Calculated properties

Within DFT-LDA, TiSnS4 (P-3m1) (-0.8% biaxial strain in the (0001) plane) is found to have a volume of 19.3 Å³ per atom.

Within PBE+U, GeO4Ti (Cmmm) (+2% isotropic strain within the (100) plane) is found to have a volume of 10.8 Å³ per atom.

AgAuNi4Sn4 (Pm) (+2.4% uniaxial strain along [010]) was studied in SevenNet-l3i5 (machine-learned potential), where its volume equals 17.5 Å³ per atom.

CSi3 (P3m1) was studied in r2SCAN meta-GGA, where its volume equals 14.7 Å³ per atom.

Within r2SCAN meta-GGA, rock-salt GeS (Fm-3m) is found to have a volume of 19.6 Å³ per atom. As measured, GeS (Pnma) has a volume of 20.48 Å³/atom (diffraction).

Within DFT (PBE), YInN2 (P4/nmm) (+0.75% biaxial strain in the (001) plane) is found to have a volume of 14.1 Å³ per atom.

Within PBE+D3(BJ), ordered WS1.25Te0.75 (Cm) (-1.2% isotropic strain within the (100) plane) is found to have a volume of 19.7 Å³ per atom.

Within DFT (PBE), CuGa2 (Fm-3m) is found to have a volume of 16.7 Å³ per atom. In experiments on CuGa2 (P4/mmm), the volume is 15.59 Å³/atom (diffraction).

Within rigid-ion Morse (force field), rock-salt BaO (Fm-3m) is found to have a volume of 20.8 Å³ per atom.

Within DFT (PBE), SnGeO4 (I41md) (+3% biaxial strain in the (001) plane) is found to have a volume of 11.6 Å³ per atom.

Within rev-vdW-DF2, AlGe2SbTe5 (P3m1) (10% unlike-species pairs, P3m1 ordering) is found to have a volume of 28.4 Å³ per atom.

tetragonal SrHfO3 (I4/mcm) (+0.75% uniaxial strain along [100]) was studied in PET-OMat-S (machine-learned potential), where its volume equals 13.9 Å³ per atom.

Within r2SCAN meta-GGA, MgAl2CGe (P3m1) (+2.4% uniaxial strain along [0001]) is found to have a volume of 15.5 Å³ per atom.

Within rev-vdW-DF2, CCdTe2 (R3m) is found to have a volume of 24.1 Å³ per atom.

Within DFT-LDA, ZrTiS4 (P-3m1) (+2% biaxial strain in the (0001) plane) is found to have a volume of 19.9 Å³ per atom.

HfTiC2 (Pmmn) was studied in PET-MAD-S 1.6 (machine-learned potential), where its volume equals 11.4 Å³ per atom.

Within PW91, B2Mo (P63/mmc) (at 4 GPa) is found to have a volume of 9.1 Å³ per atom. As measured, B2Mo (P6/mmm) at ambient pressure has a volume of 8.36 Å³/atom (diffraction).

rock-salt LaN (Fm-3m) was studied in PET-OMAD-S (machine-learned potential), where its volume equals 18.5 Å³ per atom. In experiments on it, the volume is 18.50 Å³/atom (diffraction).

Within DFT (PBE), W5Re12Fe12 (I-43m) is found to have a volume of 13.9 Å³ per atom.

wurtzite AlSb (P63mc) was studied in DFT-LDA, where its volume equals 28.3 Å³ per atom. Experimentally, AlSb (F-43m) has a volume of 28.86 Å³/atom (diffraction).

Within MACE-MPA-0 (machine-learned potential), AlAs2BiIn2 (P3m1) (at 3 GPa) is found to have a volume of 28.8 Å³ per atom.

CGePbSn (P3m1) was studied in PET-OMat-S (machine-learned potential), where its volume equals 24.0 Å³ per atom.

WPF (P-6m2) (at 1 GPa) was studied in DFT-LDA, where its volume equals 13.9 Å³ per atom.

Within DFT (PBEsol), Hf2Sn2S7Se (Cm) (+1% uniaxial strain along [001]) is found to have a volume of 23.3 Å³ per atom.

Mo2S3Se (P21/m) was studied in rev-vdW-DF2, where its volume equals 18.6 Å³ per atom.

Within PET-OMat-S (machine-learned potential), MoNb3W4 (Cmm2) (-2% isotropic strain within the (001) plane) is found to have a volume of 16.5 Å³ per atom.

Within DFT (PBEsol), B4CoFe3 (Pm) (uniaxial strain ∥ [001]: +2%) is found to have a volume of 7.7 Å³ per atom.

Al2LuO6Y (P4/mmm) (at 16 GPa) was studied in MACE-MPA-0 (machine-learned potential), where its volume equals 9.4 Å³ per atom.

Within PET-OMAD-S (machine-learned potential), O6Pb2SnZr (Amm2) is found to have a volume of 14.1 Å³ per atom.

InGa2AlS6 (R3) was studied in SevenNet-0 (machine-learned potential), where its volume equals 19.4 Å³ per atom.

Within MACE-MPA-0 (machine-learned potential), GeInSbTe4 (I-4m2) (at 6 GPa) is found to have a volume of 28.1 Å³ per atom.

Within vdW-DF-C09, 1T-PtSe2 (P-3m1) (+2.4% biaxial strain in the (0001) plane) is found to have a volume of 20.7 Å³ per atom. Experimentally, unstrained PtSe2 (P-3m1) has a volume of 20.18 Å³/atom (diffraction).